Calculations on ordered In<sub>0.5</sub>Ga<sub>0.5</sub>N (P3m1) (ε<sub>biax</sub> = -3% in the (0001) plane, all other strains zero) with GGA-PBEsol yield a calculated E<sub>g</sub>^dir of 0.397 eV. In experiments on In0.5Ga0.5N (alloy, wurtzite, P63mc), the band gap is 1.75 eV (film, 295 K, optical absorption).

With LAK, we obtain for β-PbO<sub>2</sub> (P4<sub>2</sub>/mnm) (external pressure of 3 GPa) a volume of 14.3 Å³ per atom. Experimentally, PbO2 (P42/mnm) at ambient pressure has a volume of 13.87 Å³/atom (diffraction).